DFT results

Compound, Space group, Case, Theory, Remark, Result, measured
CaZnF4, Cmmm, -, PET-MAD-S 1.6 (machine-learned potential), -, volume 14 Å³ per atom, CaZnF4 (I41/a): volume = 13.00 Å³/atom (diffraction)
trigonal Sn2SeS3, "P-3m1, No. 164", "V_S^0 center, 36-site supercell, all Δμ = 0 relative to the elemental phases", r2SCAN+D3(BJ), -, formation energy 2.2 eV, -
orthorhombic dicalcium germanide, -, -, DFT-r2SCAN, -, lattice constant a 7.657 Å; lattice constant b 4.840 Å; lattice constant c 9.022 Å, "a = 7.734, b = 4.834, c = 9.069 Å (diffraction, on the paper's own axes)"
PbSb2O6-type SrSb2O6, P-31m, "(11-20) surface, 10.7 Å film", DFT-HSE06, -, computed band gap 3.6 eV, "bulk SrSb2O6 (P-31m): band gap = 5.0 eV (powder, optical)"
orthorhombic strontium hafnium oxide (Sr2HfO4), "Pbam, No. 55", "(010) surface plane, film thickness 5.2 Å", DFT-PBE, -, electron affinity 1.6 eV, -
rhombohedral TiCo intermetallic, "R-3m, No. 166", -, DFT-PBEsol, -, density of states within about 0.4 eV of the Fermi level 1.121 states/eV per atom, -
HfTi3Si8, C222, "As substituting for Si (next to 5 Si and 5 Ti), 1 in 24", SevenNet-0 (machine-learned potential), -, substitution energy 0.0 eV, -
trigonal Ca2SbCl, "P3m1, No. 156", "(11-20) surface plane, film thickness 4.6 Å", DFT-PBEsol, -, computed band gap 1.4 eV, -
GaAl2As2Sb, Cm, -, DFT-HSE06, -, computed smallest direct gap 1.470 eV, -
tetragonal FePt2Hg intermetallic, "P4/mmm, No. 123", "V_Hg^0 center, 32-atom host supercell", DFT-r2SCAN, doubtful, net spin moment of the cell 32.13 μB, -
orthorhombic barium zirconium tin oxide (Ba3Zr2SnO9), "Cmmm, No. 65", -, SevenNet-0 (machine-learned potential), -, formation energy -2.9 eV per atom, -
C40 chromium disilicide, "P6_222, No. 180", "(0001) surface plane, film thickness 4.2 Å", DFT-PBEsol, doubtful, work function 4.5 eV, "CrSi2 (C40, P6222): work function = 3.9 eV"